First-principles data

Formula & Space group & Case & experiment & Functional & Remark & Result \\
\hline
Co$_8$Nb$_3$Ta & R3m, rhombohedral & - & - & PBEsol & - & net magnetic moment μ 0.20 Bohr magnetons per atom \\
ZrAl$_2$BaO$_6$ & I$\bar{4}$2m, tetragonal & - & - & PBEsol & - & ΔH$_f$ -3.00 eV per atom \\
Pb$_3$Ge$_2$Si & P3m1, trigonal & - & - & LDA & - & ΔH$_f$ 0.27 eV per atom \\
cubic ZnS & - & +1% uniaxial strain along [111] & - & PBEsol & - & lowest Γ-point phonon frequency excluding acoustic modes (imaginary reported as negative) 275.9 cm⁻¹ \\
NiAs$_2$O$_6$ & P$\bar{3}$1m, trigonal & +2% biaxial strain in the (0001) plane & unstrained NiAs2O6 (P-31m): ordered moment 2.11 μB (for Ni, neutron powder diffraction) & LDA+U & - & largest atomic spin magnetic moment 1.814 μ_B \\
SnMnNP & P3m1, trigonal & -0.5% uniaxial strain along [1-100] & - & PBE & - & net magnetic moment μ 0.54 Bohr magnetons per atom \\
cubic Laves phase Ir$_2$Sr & - & +2% biaxial strain in the (001) plane, other dimensions held & - & PBE & - & density of electronic states g(E) within roughly 0.2 eV on either side of the Fermi level 1.067 states/eV per atom \\
AlCdY$_3$S$_7$ & P6$_3$, hexagonal & +1.5% biaxial strain in the (0001) plane & - & PBE & doubtful & harmonic average of the effective mass of holes over crystal directions 0.907 m₀ \\
MoTa$_4$S$_8$ & P$\bar{3}$m1, trigonal & - & - & PBE+D3(BJ) & - & density of electronic states g(E) within roughly 0.4 eV on either side of the Fermi level 0.486 states/eV per atom \\
WZr$_2$Ge$_6$ & C222, orthorhombic & - & - & PBE & - & density of electronic states g(E) within roughly 0.2 eV on either side of the Fermi level 0.269 states/eV per atom \\
CdPtLi$_2$ & F$\bar{4}$3m, cubic & - & - & r2SCAN & - & elastic tensor component C$_{44}$ 36.10 GPa; Hill-averaged Poisson ratio 0.410 \\
TlKTe & Pnma, orthorhombic & - & - & PBEsol & - & ΔH$_f$ -0.61 eV per atom \\